First-principles data

manganese [Fm-3m], started as Fmmm by rSCAN → density of states at the Fermi level 1.340 states/eV per atom, mean Fermi velocity 4.332 10⁵ m/s, energy relative to the fcc structure 0.00 meV/atom
LiAgCl2 [R-3m], +1.6% uniaxial strain along [1-100] by optB88-vdW (remark: without LO-TO splitting) → highest zone-center phonon 288 cm-1
2H-SnS2 [P-3m1] by PBE+D3(BJ) → calculated band gap 1.24 eV [measured: band gap = 2.28 eV (single crystal, XPS and inverse photoemission)]
TiTaCo6 [P4/mmm] by PBEsol → formation energy -0.28 eV/atom
NaAuC2N2 [R-3], at 2.5 GPa by r2SCAN → calculated band gap 1.22 eV
ScGaGeSiO7 [P1], -3% biaxial strain in the (001) plane, other dimensions held by PBEsol → calculated smallest direct gap 4.234 eV
Hf2ZrNbN4 [Cmmm] by PET-OMAD-S (machine-learned potential) → lowest optical phonon at the zone centre (negative if imaginary) 61.73 cm⁻¹
2H-SiGe by r²SCAN+rVV10 → shear modulus (Hill average) 63.55 GPa, Young's modulus (Hill average) 153.1 GPa, energy relative to the Imm2 structure 19.37 meV/atom, Poisson's ratio (Hill average) 0.205, Vickers hardness (empirical estimate) 9.596 GPa
PdPtI4 [Pc] by PBEsol → volume 31.3 Å³/atom
GeSiO4 [C2], C2 order with 12% unlike pairs by PBE (remark: doubtful: the cells may differ in a second way, such as a distortion that only some of them made, so their differences needn't come from the stated change) → formation energy -2.19 eV/atom
hexagonal sodium bismuthide [P6_3/mmc] by PET-OMat-S (machine-learned potential) → formation energy -0.37 eV/atom [measured: formation enthalpy = -45.5 kcal/mol (hexagonal, 298 K)]
LaBiO3 [R3c], -1% uniaxial strain along [0001] by HSE06@PBE → calculated band gap 4.37 eV
Li2NbBiO6 [R3], R3 order with 50% unlike pairs by PET-OMAD-S (machine-learned potential) → energy relative to the R3 order with 70% unlike pairs 81.47 meV/atom
CoNi2Cu3 [Pmmm], -3% uniaxial strain along [010] by LDA (VWN) → magnetic moment 0.44 μB/atom
In3Al3P4As2 [Cm] by PET-OMat-S+D3(BJ) (machine-learned potential) → lowest optical phonon at the zone centre (negative if imaginary) 50.51 cm⁻¹
Bi3InN4 [Pm-3m] by WC → density of states within about 0.2 eV of the Fermi level 0.200 states/eV per atom
Cu2GaInSe4 [I-4], -2.4% biaxial strain in the (001) plane by PET-OMat-S (machine-learned potential) → energy relative to the unstrained cell 5.702 meV/atom, mean in-plane stress, positive in tension -1.619 GPa
MgCdInGa3O8 [R3m] by PBE0@PBE → calculated smallest direct gap 4.255 eV
Ba2ZrSnO6 [Fm-3m] by PBEsol → volume 14.6 Å³/atom
BiSbTe3 [C2] by SevenNet-l3i5 (machine-learned potential) (remark: doubtful: it relaxed to a cell whose proportions differ from the given one's by over 8%) → bulk modulus 11 GPa
SrNaIn2 [Fm-3m], -1.6% uniaxial strain along [110] by PBE → density of states within about 0.2 eV of the Fermi level 0.528 states/eV per atom, mean Fermi velocity 7.787 10⁵ m/s, energy relative to the unstrained cell 0.458 meV/atom, uniaxial stress, positive in tension -0.340 GPa
BiSb [F-43m] by PBEsol → density of states within about 0.2 eV of the Fermi level 0.500 states/eV per atom, mean Fermi velocity 5.263 10⁵ m/s
dicalcium silicate [P2_1/c] by rigid-ion Morse (force field) → shear modulus (Hill average) 25.90 GPa, Young's modulus (Hill average) 70.09 GPa, Poisson's ratio (Hill average) 0.353, longitudinal speed of sound in a polycrystal 6.195 km/s, transverse speed of sound in a polycrystal 2.953 km/s, elastic Debye temperature 412.7 K [measured: Ca2SiO4 (phase not stated): Young's modulus = 140 GPa]
Ba2SrTi3O9 [Cmmm], +2% biaxial strain in the (001) plane by PBEsol (remark: doubtful) → hole mass (harmonic mean over directions) 1.172 m_e
NaTmO2 [I4_1/amd], +3% biaxial strain in the (001) plane, other dimensions held by MACE-MPA-0 (machine-learned potential) → energy relative to the unstrained cell 20.38 meV/atom, mean in-plane stress, positive in tension 7.522 GPa
MoSnS2Te2 [Imm2] by PBEsol → calculated band gap 0.00 eV
AlB3N4 [Pmm2], at 1.5 GPa by HSE06@PBE → calculated band gap 3.72 eV
KFe2O3 [C2/m] by PBE+U → lattice constant a 10.38 Å, lattice constant b 6.139 Å, lattice constant c 7.153 Å, β of the conventional cell 118.4 °
BaAuInAs2 [P3m1], +3% uniaxial strain along [0001] by PBEsol → mean transverse strain -0.471 %
CsNiSiO4 [P31c] by PBE+U → largest spin moment on one atom 2.150 μB
SnSiO4 [Cc], -1.2% uniaxial strain along [010] by LAK (remark: doubtful) → hole mass (harmonic mean over directions) 3.875 m_e
TaMo3Se8 [Imm2], -1% biaxial strain in the (010) plane by PBE+D3(BJ) → longest distance from Ta to its first shell of neighbours 2.560 Å, strain normal to the (010) plane 0.419 %